Al2SeS2 (I41md, tetragonal) was studied in the RPA on formation and cohesion (on r2SCAN's orbitals), where its cohesive energy E_coh from ACFDT-RPA equals 4.10 eV per atom and its ΔE_f^RPA equals -1.25 eV per atom.
As measured, TiO (Fm-3m) has a volume of 9.11 Å³/atom (diffraction). TiO (P-62m) was studied in r2SCAN, at 300 K with vibrations, where its V(300 K) from r2SCAN with phonon contributions equals 10.37 Å³ per atom.
Within PBEsol+DMFT at 600 K, BaRuO4 (P21/c, monoclinic) is found to have a DMFT magnetic-ion character of the band-edge states (lesser of the two edge values, 0 if there is no gap or a broad band defines it) of 46 %.
Experiment gives B2O3 (P3121) a volume of 9.05 Å³/atom (diffraction). Within r2SCAN, B2O3-I is found to have an atomic volume of 9.1 Å³ per atom.
Within r2SCAN, Ca2Pt6Si3 (P-62m) is found to have a compression modulus of 147 GPa.
Within r2SCAN, W3Mo (Fm-3m) is found to have an E_form of -0.01 eV per atom.
Within r2SCAN+rVV10, NH4Ni(HCO2)3 (P63, hexagonal) is found to have a density ρ of 1.92 g cm⁻³ and a cohesive energy of 4.56 eV per atom.
Within r2SCAN, δ-Ni2Al3 (P-3m1, trigonal) is found to have a compression modulus of 146 GPa.
YCo4B (P6/mmm) was studied in r2SCAN+DMFT at 600 K with a fixed double counting, where its DMFT magnetic-ion character of the band-edge states (lesser of the two edge values, 0 if there is no gap or a broad band defines it) equals 0.00 % and its mean persistent Co moment (DMFT) equals 0.38 Bohr magnetons.
Within r2SCAN, ZrTi2N (Cmmm, orthorhombic) is found to have a calculated energy band gap of 0.00 eV.
Within HSE06, Ag2CuAsSe4 (I-42m) is found to have a calculated direct band gap of 0.05 eV and a calculated energy gap including spin-orbit interaction of 0.00 eV.
MnCo5Al4 (R-3m) (double counting: fixed, bands: r2scan, kelvin: 600) was studied in r2SCAN+DMFT at 600 K with a fixed double counting, paramagnetic, where its band gap of the paramagnetic state from DMFT equals 0.0 eV, its largest dynamically screened local magnetic moment along a single axis in the paramagnetic phase (DMFT) equals 3.30 Bohr magnetons and its largest unscreened (instantaneous) local moment along one axis within DMFT equals 3.51 Bohr magnetons.
Ba3Ru2O7 (I4/mmm, tetragonal) was studied in PBEsol+DMFT at 600 K, where its DMFT magnetic-ion character of the band-edge states (lesser of the two edge values, 0 if there is no gap or a broad band defines it) equals 0.00 %.
Pd2PtCu (Cmmm, orthorhombic) was studied in r2SCAN, where its density ρ equals 13.73 g cm⁻³, its energy above the convex hull of competing phases equals -7 meV/atom, its cohesive energy equals 4.54 eV per atom and its density of states at the Fermi energy equals 0.96 per eV per atom.
Within r2SCAN, the (10-1) YSb3S6 surface (P21/m, monoclinic) is found to have a surface formation energy of 0.13 J/m2.
Within r2SCAN, the (001) SrRuSi surface (P4/nmm, tetragonal) is found to have a surface formation energy of 0.28 J/m2.
Within r2SCAN, the (11-1) surface of Ag2B2Se3S (C2) is found to have a surface formation energy of 0.20 J/m2.
Within r2SCAN, antifluorite Ag2Te is found to have a total magnetic moment per atom of 0.00 Bohr magnetons per atom.
Within r2SCAN, Tl2Sr2O5 (Cmc21) is found to have a modulus of rigidity (G) of 35 GPa and an E of 93 GPa.
Bi2MnTe4 (R-3m, rhombohedral) was studied in PBEsol+DMFT at 600 K, where its magnetic-ion contribution to the states at the poorer edge of that gap equals 0.00 %.
Ba5(BO3)3Br (C2221, orthorhombic) (gap: HSE06, wavelength: 589, thickness: 500) was studied in an independent-particle absorption spectrum (r2SCAN, shifted to HSE06's gap), where its calculated absorption onset relative to the band gap equals 0.77 eV, its index of refraction at 589 nm equals 1.78 and its birefringence (λ = 589 nm) equals 0.007.
the (103) MgCdZn2Te4 surface (I-42m, tetragonal) was studied in r2SCAN, where its surface formation energy equals 0.43 J/m2.
Na5IO6 (C2/m, monoclinic) was studied in diffusion Monte Carlo on cohesion (with LDA's fixed nodes, against r2SCAN), where its DMC correction to E_coh equals -0.07 eV per atom.
Within r2SCAN, Fe4Co5 (I4/mmm) is found to have a maximum atomic magnetic moment μ_max of 3.08 Bohr magnetons, a volume magnetization μ_0M of 2.38 T, an abs(P(E_F)) of 19 % and an energy of the lowest non-ferromagnetic order relative to the ferromagnetic state of 71 meV per magnetic atom.
ScCrO3 (Pnma, orthorhombic) was studied in r2SCAN+U, where its density ρ equals 4.83 g cm⁻³ and its energy above the convex hull of competing phases equals 23 meV/atom.
Within r2SCAN, Cs2Ba(SeO3)2 (R-3m, rhombohedral) is found to have an E_form of -1.77 eV per atom.
La3AlO6 (Cmc21) was studied in G₀W₀@r2SCAN, before the exciton, where its calculated G0W0 band gap without excitonic effects equals 6.85 eV.
Mn3Cu (Cmcm, orthorhombic) was studied in r2SCAN, where its atomic volume equals 13.8 Å³ per atom.
In experiments on CuCrS2 (R3m), the volume is 16.35 Å³/atom (diffraction). Within PBE0, CuCrS2 (R3m, rhombohedral) is found to have an atomic volume of 16.5 Å³ per atom.
Li2PbGeS4 (I-42m) was studied in AFQMC on cohesion (against r2SCAN), where its ΔE_coh (AFQMC − DFT) equals 0.15 eV per atom.
Within HSE06, Na3AuO2 (P42/mnm, tetragonal) is found to have a calculated direct band gap of 3.00 eV.
When NaFeO2 (Pna21) is measured, the volume is 13.60 Å³/atom (diffraction). β-NaFeO2 was studied in r2SCAN+U, where its atomic volume equals 13.6 Å³ per atom.